Simulation summary

With r²SCAN+U+rVV10, we obtain for potassium vanadium tungsten chloride (KVWCl6) (P-6, #174) a volume of 27.9 Å^3/atom.
Calculations on MnO2H (P1, #1) with r²SCAN+U yield a volume of 8.5 Å^3/atom. As measured, MnO2H (Pnma) has a volume of 8.72 Å³/atom (diffraction).